Calculated properties

Task: estimate the r²SCAN result for Sc4Mg3 (space group Fmmm, #69).
Answer: V/N 24 Å³/atom

Q: What does r²SCAN+rVV10 give for LiO3 (space group Imm2)?
A: The V/N is 9 Å³/atom.
Experimentally, it has a volume of 9.78 Å³/atom (diffraction).

Q: What does SevenNet-0 (machine-learned potential) give for Al4Ag (space group I4/mmm, #139)?
A: The V/N is 17 Å³/atom.

Task: estimate the GGA-PBEsol result for NiB4 (space group R-3m, #166).
Answer: V/N 7 Å³/atom

Q: What does GGA-PBEsol give for Sc4SiGe3 (space group Cm)?
A: The V/N is 18 Å³/atom.

Task: estimate the GGA-PBEsol result for CASN (CaAlSiN3) (space group P21, #4).
Answer: V/N 12 Å³/atom

Task: estimate the WC result for BeMg5S3Te3 (space group Cm, #8).
Answer: V/N 25 Å³/atom

Task: estimate the rVV10 result for ordered In0.5Ga0.5Se (space group Pmm2, #25).
Answer: V/N 28 Å³/atom